Calculated properties

Within PET-MAD-S 1.6 (machine-learned potential), orthorhombic Sc₃CoC₄ (Immm, No. 71) is found to have an atomic volume of 11.0 Å^3/atom. As measured, it has a volume of 11.11 Å³/atom (293 K, diffraction). Within PBE+D3(BJ), B2 caesium bromide is found to have a theoretical energy gap of 4.25 eV. In experiments on it, the band gap is 7.3 eV. Within PET-MAD-S 1.6 (machine-learned potential), rhombohedral Ga₆BSb₇ (R3m, No. 160) is found to have an atomic volume of 27.3 Å^3/atom. Cd5STe4 (R3m) was studied in DFT (r2SCAN), where its electron effective mass equals 0.11 m_0. rhombohedral Ti₅AlSiC₃ (R3m, No. 160) (in the unit cell of Hf₅AlSiC₃) was studied in vdW-DF-C09, where its DOS within ~0.2 eV of E_F equals 0.398 states/eV per atom. Within DFT (r2SCAN), trigonal AlBNAs (P3m1, No. 156) (remark: doubtful: it includes the strain energy of another functional's geometry) is found to have an E_f of -0.01 eV/atom. Within DFT (PBEsol), an atomically thin sheet of GeSb₂S₄ (remark: doubtful) is found to have an E_vac − E_CBM of 4.97 eV. tetragonal BaCrSb₂ (I4/mmm, No. 139) (-1.5% axial strain in the [001] direction) was studied in DFT (PBEsol), where its magnetic moment equals 0.00 μB per atom. tetragonal SrCaRu₂O₆ (I4̄2m, No. 121) was studied in DFT (r2SCAN), where its unit-cell parameter a equals 5.561 Å, its c lattice constant equals 7.637 Å, its density equals 5.987 g cm⁻³, its ⟨d_NN⟩ equals 2.059 Å, its shortest Sr nearest-neighbour distance equals 2.499 Å and its largest Sr–ligand distance in the first coordination shell equals 3.036 Å. Within GFN1-xTB (tight binding), trigonal ordered Sn₀.₂₅Ge₀.₇₅ (P3̄m1, No. 164) ((0001) biaxial strain, ε_∥ = +1.6%, ε_⊥ = 0) is found to have a frequency of the lowest Γ-point optical mode (negative values denote imaginary frequencies) of 32.10 1/cm. cubic CuGaAl (F4̄3m, No. 216) was studied in optB86b-vdW, where its atomic volume equals 15.9 Å^3/atom. Within DFT (r2SCAN), hexagonal VMoN₂ (P6₃/mmc, No. 194) is found to have a DOS within ~0.2 eV of E_F of 0.408 states/eV per atom.